Simulation summary

PET-OMAD-S+D3(BJ) (machine-learned potential) predicts that BiInO$_{3}$ [Pnma] ((001) biaxial strain, ε = +3%) has an energy relative to the unstrained cell of 15.76 meV/atom and a mean in-plane stress, positive in tension of 6.070 GPa.

MACE-MPA-0 (machine-learned potential) gives theta-TaN ((0001) biaxial strain, ε = -1.2%) (remark: without LO-TO splitting) a top optical phonon of 471 cm⁻¹.

PET-OMat-S (machine-learned potential) predicts that orthorhombic Ba$_{2}$LaCu$_{3}$O$_{7}$ ((001) biaxial strain, ε = -1.5%) has a volume of 14.0 Å³ per atom.

r2SCAN gives Cd$_{2}$Zn$_{3}$O$_{5}$ [I$\bar{4}$m2] (remark: doubtful: it includes the strain energy of another functional's geometry) an energy of formation of -1.44 eV per atom.

PBE gives MnFe$_{5}$Ni$_{6}$ [P4/mmm] ((001) biaxial strain, ε = -2%) a calculated band gap of 0.00 eV.

r2SCAN+rVV10 gives InAl2BN4 [P3m1] a calculated band gap of 0.00 eV.

LDA predicts that Hg$_{2}$SSe [Cm] (remark: doubtful: it includes the strain energy of another functional's geometry) has an energy of formation of -0.18 eV per atom.

PBEsol gives Al$_{5}$PAs$_{2}$Sb$_{2}$ [R3m] a mean electron mass of 0.35 electron masses.

PBE+D3(BJ) gives TaMoS4 [Pm] (-1.2% biaxial strain in the (001) plane) a lattice constant a of 5.547 Å, a lattice constant b of 3.196 Å, a lattice constant c of 6.182 Å, a density of 6.441 g/cm³, a mean distance to the nearest neighbour of 2.414 Å and a shortest distance from Mo to its first shell of neighbours of 2.408 Å.

PBEsol predicts that GeSiO$_{4}$ [F$\bar{4}$3m] (remark: doubtful) has a lattice constant a of 7.684 Å.

Measurements on unstrained In2Si2O7 (C2/m) find a volume of 11.89 Å³/atom (300 K, diffraction). PET-OMat-S (machine-learned potential) gives In2Si2O7 [C2/m] (-1.2% uniaxial strain along [100]) a volume of 12.4 Å³ per atom.

As measured, LaSe (Fm-3m) has a Debye temperature of 231 K (NaCl type, calorimetric, from specific heat at helium temperatures). r2SCAN predicts that rock-salt LaSe has an elastic constant C44 of 18.09 GPa, a Poisson's ratio (Hill average) of 0.303, a longitudinal speed of sound in a polycrystal of 4.379 km/s, a transverse speed of sound in a polycrystal of 2.329 km/s and an elastic Debye temperature of 253.9 K.

r2SCAN gives Ni$_{6}$MgAlC$_{2}$ [P4/mmm] (P = 10 GPa) a density of states within about 0.2 eV of the Fermi level of 0.495 states/eV per atom.

LDA (VWN) predicts that AgInI$_{2}$ [I4/mcm] has a calculated band gap of 0.73 eV.

PBEsol gives NaLiGa$_{2}$Se$_{4}$ [C222$_{1}$] (uniaxial strain ε = +1% along [010]) a volume of 25.6 Å³ per atom.

vdW-DF-cx predicts that LaYAl$_{2}$O$_{6}$ [R32] ([0001] axis strained by +2.4%, remaining dimensions unchanged) has a hole mass (harmonic mean over directions) of 1.661 m_e.

PBE predicts that InAuSe [Cmme] has an energy of formation of -0.06 eV per atom.

LDA predicts that Ga4P3As [P-4m2] (-1.6% biaxial strain in the (001) plane) has a lattice constant a of 3.795 Å, a lattice constant c of 11.04 Å, a density of 4.669 g/cm³, a mean distance to the nearest neighbour of 2.338 Å, a shortest distance from Ga to its first shell of neighbours of 2.330 Å and a longest distance from Ga to its first shell of neighbours of 2.391 Å.

In experiments on unstrained WO3 (P21/c), the electron mass is 0.9 m_e (298 K, approximate value). PBEsol gives tetragonal WO$_{3}$ [P4/nmm] ((001) in-plane biaxial strain of +1.5%, no out-of-plane cell relaxation) (remark: doubtful) a mean electron mass of 0.24 electron masses.

Experimentally, Si0.75Ge0.25 (diamond-type random alloy, Fd-3m) has a highest zone-centre phonon of 502 cm⁻¹ (film, 300 K, Raman scattering). Tersoff (force field) gives GeSi$_{3}$ [R3m] ((0001) in-plane biaxial strain of +4.5%, no out-of-plane cell relaxation) (remark: without LO-TO splitting) a top optical phonon of 470 cm⁻¹.

vdW-DF-cx gives La$_{2}$PdO$_{4}$ [Fmmm] (in the La$_{2}$NiO$_{4}$ lattice) a calculated band gap of 0.00 eV.

PET-MAD-S 1.6 (machine-learned potential) predicts that CdCuS$_{2}$ [P3m1] has a bulk modulus of 67 GPa.

GFN1-xTB (tight binding) gives AlB$_{5}$N$_{6}$ [R32] ([11$\bar{2}$0] axis strained by +1.6%, remaining dimensions unchanged) a hole mass (harmonic mean over directions) of 1.448 m_e, an energy relative to the unstrained cell of 5.082 meV/atom and a uniaxial stress, positive in tension of 9.777 GPa.

PET-OMAD-S (machine-learned potential) gives 2H-Si ((10$\bar{1}$0) biaxial strain, ε = -1%) a lowest optical phonon at the zone centre (negative if imaginary) of 76.27 cm⁻¹.